Simulation summary

## HfMg2SiO6 [R3]
PBEsol results
calculated widest gap near the Fermi level: 4.948 eV
calculated gap between filled and empty levels: 4.948 eV

## SnZrO4 [I41/amd]
PBEsol results
volume: 13.1 Å³ per atom

## ordered Mg0.25Cd0.75O [Pm]
r2SCAN results
calculated band gap: 0.49 eV

## wurtzite aluminum nitride [P63mc], (10-10) facet, film thickness 10.8 Å
optB86b-vdW results
ionization energy: 5.79 eV
measured: AlN (P63mc): ionisation energy 9.5 eV (air-exposed epitaxial film, unchanged after sputter and anneal, synchrotron ARUPS)

## sodium bismuth sulfide [R-3m], (11-20) facet, film thickness 6.1 Å
HSE06 results
ionization energy: 4.82 eV

## dhcp aluminum [P63/mmc]
PBE results
density of states within about 0.2 eV of the Fermi level: 0.417 states/eV per atom
mean Fermi velocity: 12.59 10⁵ m/s

## NbTiPb2O6 [P4/mmm], point defect H_i^{×}, 30-atom host supercell, chemical potentials taken from the elemental phases
SevenNet-l3i5 (machine-learned potential) results
formation energy: 1.19 eV

## anti-CdI2-type Ti2O [P-3m1], (11-20) surface, 4.4 Å film
PBE results
remark: doubtful: it includes the strain energy of another functional's geometry
surface energy: 2.25 J/m²

## AlGaAsSb [P3m1], (11-20) facet, film thickness 6.2 Å
PBE results
remark: doubtful: it includes the strain energy of another functional's geometry
surface energy: 0.47 J/m²

## Li3NaH8N4 [I-4]
PBE+D3 results
calculated widest gap near the Fermi level: 2.734 eV
calculated gap between filled and empty levels: 2.734 eV

## ordered NbAs0.25P0.75 [Pmm2], point defect Vac_P^{×} (site 3 of 3), 32-atom host supercell, chemical potentials taken from the elemental phases
r2SCAN results
formation energy: 4.39 eV

## VTiHf2O8 [Cmm2]
PBE results
largest spin moment on one atom: 0.754 μB

## Sn3Ge4SiC2 [Cm]
PBEsol results
volume: 20.9 Å³ per atom

## Ni2Co2Fe, slab model of the (100) surface, thickness: approx. 11 Å, indexing: ordered cell
r2SCAN results
density of states within about 0.2 eV of the Fermi level: 0.930 states/eV per atom
spin polarisation near the Fermi level: -69.75 %
largest spin moment on one atom: 2.943 μB

## BiSb3Se2Te4 [Cm], (0 1 0) facet, film thickness 4.2 Å
r²SCAN+D4 results
remark: doubtful: it includes the strain energy of another functional's geometry
surface energy: 0.25 J/m²

## Sn4C3Ge [R3m], neutral C interstitial, 32-atom cell
r2SCAN results
largest shift of a host atom: 1.795 Å

## Mg2BeS2Se [P3m1], point defect Se_S^{×} (next to 3 Be and 1 Mg), 24-atom simulation cell
MS2 results
calculated widest gap near the Fermi level: 3.072 eV
calculated gap between filled and empty levels: 3.072 eV

## Ga3In3Se5Te [Cm], two-dimensional (2D) nanosheet, thickness of 2 layers
r²SCAN+D3(BJ) results
cleavage energy: 0.27 J/m²

## tetragonal lanthanum dicarbide [I4/mmm], point defect N_C, 1 of 16 replaced
rVV10 results
density of states within about 0.4 eV of the Fermi level: 0.353 states/eV per atom

## gallium arsenide, slab model of the (10-10) surface, around 10 angstroms thick, outermost arsenic swapped out for antimony
PBEsol results
mean distance to the nearest neighbour: 2.467 Å
height between the outermost atoms: 9.107 Å
distance from a replaced site to the nearest atom of the rest of the film: 2.557 Å

## SnPb3Se4 [Pm-3m]
LDA results
remark: doubtful: it includes the strain energy of another functional's geometry
energy of mixing from PbSe and SnSe in the Fm-3m structure: 2.305 meV/atom

## ZrTaAlC [P-3m1], neutral Zr vacancy, 32-atom cell
PBE results
mean outward shift of the defect site's first shell of neighbours: 0.096 Å
largest shift of a host atom: 0.098 Å

## AlIn2P2As [P3m1], point defect Zn_Al, +1.5% biaxial strain in the (0001) plane (indexed on the ordered cell), 1 in 4
PBE results
substitution energy: 1.23 eV

## PbGa4Si [R3m], point defect Sn_Ga (site 3 of 4), 25% Sn substitution
PBEsol results
density of states within about 0.4 eV of the Fermi level: 0.462 states/eV per atom

## In3NPAs [P3m1], (11-20) facet, film thickness 4.0 Å
PBE results
calculated smallest direct gap: 1.734 eV

## Zn6SeTe5 [C2]
PW91 results
hole mass (harmonic mean over directions): 0.199 m_e

## titanium carbide, slab model of the (001) surface, around 13 angstroms thick, outermost titanium swapped out for zirconium
PBEsol results
mean distance to the nearest neighbour: 2.135 Å
height between the outermost atoms: 11.03 Å
distance from a replaced site to the nearest atom of the rest of the film: 2.150 Å

## InAl2Sb3 [P3m1], (11-20) surface, 6.6 Å film
PW91 results
ionization energy: 4.69 eV

## AlGa2P2Sb [P3m1]
PBE results
volume: 23.8 Å³ per atom

## MnP-type CrP [Pnma], (001) surface, 5.9 Å film
PBE results
mean distance to the nearest neighbour: 2.293 Å
distance between the film's outermost nuclei: 5.316 Å
shortest distance between two atoms: 2.259 Å

## indium [I-43d], (0 0 1) facet, film thickness 5.6 Å
r2SCAN results
calculated band gap: 0.00 eV
measured: bulk In (I4/mmm): band gap 0 eV (a metal, no gap)

## clausthalite (lead selenide), (0 0 1) facet, film thickness 18.6 Å
PET-MAD-S 1.6 (machine-learned potential) results
surface energy: 0.20 J/m²